compound & symmetry & case & theory & remark & result & expt. \\
\hline
Co2Ga2Ge & P-3m1 & - & N12 & - & calculated E_gap 0.00 eV & - \\
Pd8HgGe2 & C2/m & - & MACE-MPA-0 (machine-learned potential) & - & cell volume per atom 16.0 Å³ per atom & - \\
GaBN₂ & P4̄m2 & - & optB88-vdW & - & hole eff. mass (directional harmonic avg.) 0.548 m_0; isotropic shear modulus μ (Hill approximation) 171.2 GPa; VRH Young's modulus 415.3 GPa; elastic constant C11 495.8 GPa; elastic constant C12 51.30 GPa & - \\
K₂CdSnBr₆ & R3 & - & optB88-vdW & - & conduction-band effective mass 0.40 m_0 & - \\
SmNiRuGe₂ & I4̄m2 & - & PBEsol+U+SOC & - & net magnetization 1.11 μ_B/atom & - \\
BeCu₂GeS₄ & I4̄ & - & DFT-r2SCAN & - & hole eff. mass (directional harmonic avg.) 0.541 m_0 & - \\
H₆SeSBr₂ & R3m & -1% isotropic strain within the (0001) plane & rev-vdW-DF2 & doubtful: it relaxed to a cell whose proportions differ from the given one's by over 8% & hole eff. mass (directional harmonic avg.) 0.747 m_0; E_strain 0.306 meV atom⁻¹; mean in-plane stress σ_∥ (positive = tensile) -0.302 GPa & - \\
MgGa & C2/m & - & DFT-HSE06 & - & density of states N(E) averaged over approximately E_F ± 0.2 eV 0.326 states/eV per atom; average v_F 11.59 10⁵ m/s & - \\
Sc2GaAl3 & R-3m & - & AM05 & - & density of states N(E) averaged over approximately E_F ± 0.2 eV 0.584 states/eV per atom & - \\
CaTcF₆ & Fm3̄m & - & GAM & - & ΔE (vs. P312 phase) -19.30 meV atom⁻¹ & - \\
tetragonal MoGe₂ & - & under uniaxial strain of +0.8% in the [110] direction & DFT-r2SCAN & - & cell volume per atom 15.1 Å³ per atom & unstrained MoGe2 (Pnma): volume = 15.65 Å³/atom (diffraction) \\
MgCd₂SnO₄ & Imm2 & at p = 5 GPa & DFT-PBEsol & - & density of states N(E) averaged over approximately E_F ± 0.2 eV 0.086 states/eV per atom & - \\